Calculated properties

θ-Fe4Al13 (space group C2/m) was studied in HSE, where its a equals 15.559 angstrom, its unit-cell parameter b equals 8.131 angstrom, its unit-cell parameter c equals 12.531 angstrom and its β equals 107.44 degrees. When it is measured, a = 15.495, b = 8.084, c = 12.491 Å (monoclinic, powder XRD, on the paper's own axes).
Within rVV10, cubic potassium manganese trifluoride is found to have an a of 4.205 angstrom. Experimentally, it has a = 4.19 Å (perovskite, cubic or pseudocubic perovskite cell).
Within B3LYP, orthorhombic barium sulfate (space group Pnma) is found to have an a of 8.981 angstrom, a unit-cell parameter b of 5.597 angstrom and a unit-cell parameter c of 7.266 angstrom. Experiment gives it a = 8.872, b = 5.452, c = 7.149 Å (powder XRD at ambient conditions, on the paper's own axes).
cubic Ce3Pd3Bi4 (space group I-43d) was studied in revTPSS, where its a equals 9.914 angstrom. In experiments on Ce3Pd3Bi4 (I-43d), a = 10.058 Å (cubic Y3Sb4Au3 type, XRD).
Within revPBE+D3, monoclinic NbS2Cl2 (space group C2/m) is found to have an a of 6.166 angstrom, a unit-cell parameter b of 11.055 angstrom, a unit-cell parameter c of 6.454 angstrom and a β of 111.07 degrees. When it is measured, a = 6.278, b = 11.091, c = 6.693 Å (crystal structure determination, on the paper's own axes).
monoclinic HfO2 (space group P21/c) was studied in HSE06+D3, where its a equals 5.081 angstrom, its unit-cell parameter b equals 5.168 angstrom, its unit-cell parameter c equals 5.235 angstrom and its β equals 99.32 degrees. Measurements on it find a = 5.117, b = 5.175, c = 5.291 Å (on the paper's own axes).
Within BEEF-vdW, Fe2B2O5 (space group P-1) is found to have an a of 3.356 angstrom, a unit-cell parameter b of 6.154 angstrom, a unit-cell parameter c of 9.461 angstrom, an angle between the b and c axes of 103.89 degrees, a β of 91.48 degrees and a lattice angle γ of 91.88 degrees. As measured, it has a = 3.231, b = 6.157, c = 9.355 Å (single crystal, single-crystal diffraction, on the paper's own axes).
Within revPBE+D3, monoclinic zirconium triselenide (space group P2_1/m) is found to have an a of 5.296 angstrom, a unit-cell parameter b of 3.690 angstrom, a unit-cell parameter c of 9.171 angstrom and a β of 97.35 degrees. Experimentally, ZrSe3 (P21/m) has a = 5.411, b = 3.749, c = 9.44 Å (on the paper's own axes).
Within RPBE, Heusler Co2FeSi is found to have an a of 5.673 angstrom. Experimentally, it has a = 5.64 Å (298 K).
monoclinic K3Nb2AsSe11 (space group Cc) was studied in HSE, where its a equals 15.123 angstrom, its unit-cell parameter b equals 13.390 angstrom, its unit-cell parameter c equals 10.074 angstrom and its β equals 99.36 degrees.
tetragonal BaCuTeF (space group P4/nmm) was studied in r²SCAN, where its a equals 4.419 angstrom and its unit-cell parameter c equals 9.428 angstrom. Experiment gives it a = 4.43, c = 9.371 Å (cell quoted from ICSD entry 245624).
Within HSE06+D3, rocksalt sodium bromide (space group Fm-3m) is found to have an a of 5.831 angstrom. Experiment gives NaBr (Fm-3m) a = 5.97 Å (rock-salt, 298 K).
Within revPBE+D3, AlB2-type zirconium diboride is found to have an a of 3.132 angstrom and a unit-cell parameter c of 3.495 angstrom. When it is measured, a = 3.169, c = 3.53 Å (hexagonal).
Within B3LYP, orthorhombic barium magnesium fluoride (space group Cmc2_1) is found to have an a of 4.139 angstrom, a unit-cell parameter b of 14.845 angstrom and a unit-cell parameter c of 5.902 angstrom. In the lab, it shows a = 4.119, b = 14.463, c = 5.811 Å (10 K, diffraction, on the paper's own axes).
Within GGA-PBEsol, rocksalt lanthanum monoselenide is found to have an a of 6.020 angstrom. Experimentally, it has a = 6.063 Å (X-ray diffraction).
orthorhombic terbium manganite (space group Pnma) was studied in revPBE+D3, where its a equals 5.877 angstrom, its unit-cell parameter b equals 7.371 angstrom and its unit-cell parameter c equals 5.266 angstrom. In experiments on it, a = 5.302, b = 5.856, c = 7.4 Å (orthorhombic distorted perovskite, 300 K, Pbnm setting, powder neutron diffraction, on the paper's own axes).
Within revTPSS, Cs2Ag2TiS4 (space group P42/mcm) is found to have an a of 6.022 angstrom and a unit-cell parameter c of 13.771 angstrom. In experiments on it, a = 6.024, c = 13.566 Å (153 K, X-ray diffraction).
monoclinic Gd(NO3)(OH)2 (space group P2_1) was studied in optB88-vdW, where its a equals 6.321 angstrom, its unit-cell parameter b equals 3.733 angstrom, its unit-cell parameter c equals 7.739 angstrom and its β equals 96.66 degrees.
Within r²SCAN, tetragonal tungsten monoboride is found to have an a of 3.129 angstrom and a unit-cell parameter c of 16.891 angstrom. Experiment gives it a = 3.115, c = 16.93 Å (α, MoB type).
pyrite iron(II) disulfide was studied in vdW-DF3-opt2, where its a equals 5.380 angstrom. As measured, FeS2 (Pa-3) has a = 5.417 Å (pyrite).
Within BLYP, Ca3Ga3TaSi2O14 (space group P321) is found to have an a of 8.309 angstrom and a unit-cell parameter c of 5.054 angstrom. Experiment gives it a = 8.098, c = 4.977 Å (single crystal, 100 K, single-crystal X-ray diffraction).
Within GGA-PBE, cubic europium hexaboride (space group Pm-3m) is found to have an a of 4.154 angstrom. In the lab, it shows a = 4.186 Å (X-ray diffraction).
β-cadmium tellurite (space group Pnma) was studied in HSEsol, where its a equals 7.383 angstrom, its unit-cell parameter b equals 14.374 angstrom and its unit-cell parameter c equals 10.971 angstrom. Experiment gives it a = 7.458, b = 14.522, c = 11.046 Å (293 K, diffraction, on the paper's own axes).
cubic perovskite calcium titanium oxide was studied in optB88-vdW, where its a equals 3.866 angstrom. When CaTiO3 (Pm-3m) is measured, a = 3.897 Å (cubic perovskite, high-temperature phase, above 1634 K).